BaSiN₂ (I4̄2d, no. 122), +2.4% biaxial strain in the (110) plane by PBEsol → lowest optical phonon at the zone centre (negative if imaginary) 47.70 cm⁻¹, mean electronic relative permittivity 6.214, long-wavelength refractive index (mean over directions) 2.493
La₃GaO (Pm3̄m, no. 221) by HSE06 → density of states within about 0.2 eV of the Fermi level 0.391 states/eV per atom, shear modulus (Hill average) 42.27 GPa, Young's modulus (Hill average) 106.2 GPa, elastic constant C11 139.1 GPa, elastic constant C12 39.46 GPa, elastic constant C44 37.89 GPa
CuHg₂BS₄ (I4̄, no. 82), +1.5% uniaxial strain along [100] by r²SCAN → volume 19.3 Å³/atom
BaSbAs (Cmmm), at 4.5 GPa by PBEsol → volume 28.3 Å³/atom
ordered SrPdAuSi₀.₅Ge₁.₅ (C2, no. 5) by PBEsol → calculated band gap 0.00 eV
BeCd₃S₂Se₂ (R3m, no. 160), +1% biaxial strain in the (10-10) plane, other dimensions held by HSE06 → calculated band gap 1.73 eV
cubic CdF₂ by rev-vdW-DF2 → volume 13.4 Å³/atom; vs observed: volume 13.03 Å³/atom (diffraction)
ZnSb2Se (R3m) by PET-OMAD-S+D3(BJ) (machine-learned potential) → bulk modulus 45 GPa
Br (I4/m, no. 87) by CHGNet 0.3.0+D3(BJ) (machine-learned potential) (remark: doubtful: it relaxed to a cell whose proportions differ from the given one's by over 8%) → volume 33.8 Å³/atom; vs observed: Br (Cmce): volume 31.89 Å³/atom (5 K, diffraction)
Nb6VAl (Pm-3) by rev-vdW-DF2 → density of states within about 0.2 eV of the Fermi level 1.064 states/eV per atom
CuAl₂AsS₂ (I4̄m2, no. 119), on the lattice of CuAl2AsSe2 by LDA → lowest optical phonon at the zone centre (negative if imaginary) 78.87 cm⁻¹
CuSn2GaO4 (C2/m), +3% uniaxial strain along [001] by r²SCAN → volume 14.4 Å³/atom
CuAgS4O10 (P-1), on the lattice of CuAgSe4O10 by rVV10 → mean distance to the nearest neighbour 1.611 Å, mean distance from the S site to its 3 nearest neighbours 1.593 Å
Ba₂SnPbO₆ (C2/m, no. 12), +2% uniaxial strain along [100] by r²SCAN (remark: without LO-TO splitting) → highest zone-center phonon frequency 680 cm-1
VPt (P4/mmm, no. 123), +1% biaxial strain in the (001) plane by LAK → volume 14.6 Å³/atom; vs observed: unstrained VPt (P4/mmm): volume 14.08 Å³/atom (diffraction)
Nb₄InC₂O (P6̄m2, no. 187) by r²SCAN → density 7.962 g/cm³, mean distance to the nearest neighbour 2.304 Å, lattice constant a 3.186 Å, lattice constant c 12.49 Å, mean distance from the O site to its 6 nearest neighbours 2.388 Å